DFT results

1. AlBGaP3 in P3m1, no. 156: DFT-LDA theoretical band gap 0.7 eV
2. zinc metatitanate (ZnTiO3) in Cmc21, no. 36, +1.5% uniaxial deformation along [010]: DFT (PBEsol) theoretical band gap 2.4 eV [experiment: unstrained ZnTiO3 (R-3): band gap 3.1 eV]
3. CoGaHfOs in F-43m, no. 216: HSE06 hybrid DFT (remark: doubtful) theoretical band gap 0.4 eV
4. wurtzite ZnTe in P63mc, +1.2% biaxial strain in the (10-10) plane: DD-r²SCANH theoretical band gap 2.4 eV [experiment: ZnTe (P63mc): band gap 2.3 eV (nanostructure, micro-photoluminescence of single nanowires at room temperature)]
5. CGaNbZr in P-6m2, no. 187: HSE06 hybrid DFT theoretical band gap 0.0 eV
6. GeN4SiSr2 in I-4, no. 82: B3PW91 theoretical band gap 5.1 eV
7. LiNaNb2S4 in P-3m1, no. 164: optB88-vdW theoretical band gap 0.7 eV
8. Al2As2BP in P3m1, no. 156, ε_biax = +0.5% in the (0001) plane: r2SCAN meta-GGA theoretical band gap 0.6 eV